ordered Sr0.5Ca0.5AuSi [P-3m1] | HSE | electronic density of states near the Fermi level (within about 0.2 eV): 0.499 states/eV per atom
TaCoNi [Cmcm] | MACE-MPA-0 (machine-learned potential) | Hill shear modulus: 88.92 GPa | VRH Young's modulus: 238.3 GPa | isotropic Poisson ratio (VRH): 0.340 | aggregate compressional wave velocity V_P: 5.394 km/s | S-wave velocity of the polycrystalline material: 2.657 km/s | Debye temperature derived from elastic moduli: 376.6 K
La4NiO8 [Cmmm], +1% uniaxial strain along [001] | GGA-PBEsol | volume: 13.5 Å^3/atom
LiBiO2 [P21/m] | MACE-MPA-0+D3(BJ) (machine-learned potential) | volume: 15.0 Å^3/atom; vs lab value: LiBiO2 (Ibam): volume = 14.51 Å³/atom (diffraction)
γ-FeSi2 | r²SCAN-L | electronic density of states near the Fermi level (within about 0.2 eV): 0.886 states/eV per atom | avg. Fermi velocity v_F: 4.049 10⁵ m/s
Nb3Ru6AlNi2 [Immm] | MACE-MPA-0 (machine-learned potential) | formation energy per atom: -0.22 eV atom⁻¹
SbNO [I212121] | r²SCAN-L | electron effective mass: 0.46 m_0
PtSnSe3 [C2/m] | rev-vdW-DF2 | electron effective mass: 0.24 m_0
Hf2ZrCo [Cmc21], -2.4% uniaxial strain along [100] | HSE | volume: 19.3 Å^3/atom
VSn2PtS8 [P2/m], -1.2% uniaxial strain along [100] | PBEsol+DMFT | largest local d moment surviving at long times in the paramagnet: 0.995 Bohr magnetons | largest instantaneous d-electron local moment: 1.930 Bohr magnetons | quasiparticle mass enhancement: 2.027
FeTi2Si2 [C2/m], -2% biaxial strain in the (001) plane | r²SCAN | largest Fe–ligand distance in the first coordination shell: 2.307 Å | lattice strain perpendicular to the (001) planes: 1.140 %
Sc2SiSe [R-3m] | LAK | electronic density of states near the Fermi level (within about 0.2 eV): 0.164 states/eV per atom | avg. Fermi velocity v_F: 5.596 10⁵ m/s
Cu2Se [Pn-3m] | CHGNet 0.3.0 (machine-learned potential) | volume: 24.8 Å^3/atom; vs lab value: Cu2Se (F-43m): volume = 16.60 Å³/atom (diffraction)
Pb4GeS5 [I4], -0.8% biaxial strain in the (001) plane | mTASK | calculated bandgap: 1.60 eV
C24H10F24N10Co2 [P-1] | rVV10 | ρ_calc: 2.063 g/cm3 | mean nearest-neighbour (NN) spacing: 1.305 Å | lattice parameter a: 9.172 Å | unit cell dimension b: 9.233 Å | lattice constant c: 10.57 Å | average distance from the Co site to its 6 nearest neighbors: 2.002 Å
ZnIn4P4Te [R3m] | GGA-PBEsol | formation energy per atom: -0.24 eV atom⁻¹
ilmenite-type ZnSiO3 [R-3], +3.6% uniaxial strain along [0001] | GGA-PBEsol (remark: doubtful) | hole effective mass (harmonic mean over directions): 1.743 m_0
Zr5VC6 [C2/m] | LDA | electronic density of states near the Fermi level (within about 0.4 eV): 0.293 states/eV per atom
LaY2O4I [P4/mmm] | BEEF-vdW (remark: without LO-TO splitting) | ω_max(Γ): 504 cm-1
LiSc2BiO6 [R3], R3 order with 12% unlike pairs | r²SCAN+D3(BJ) | ΔE relative to the R3 ordered structure (100% unlike pairs): 66.07 meV atom⁻¹
Mo4IrCoSi2 [P-4m2] | LDA (remark: doubtful: it includes the strain energy of another functional's geometry) | formation energy per atom: -0.09 eV atom⁻¹
C5H4Br2OS2 [C2/c], at 4 GPa | HLE16 | calculated lowest direct band-gap energy E_dir: 2.495 eV
LiBaTeF [P4/nmm] | RS-DDH | calculated bandgap: 3.88 eV
α-cristobalite GeO2 [P41212], -2.4% uniaxial strain along [110], other dimensions held | GGA-PBEsol | energy difference ΔE with respect to the unstrained lattice: 0.903 meV atom⁻¹ | uniaxial stress σ (positive in tension): -0.803 GPa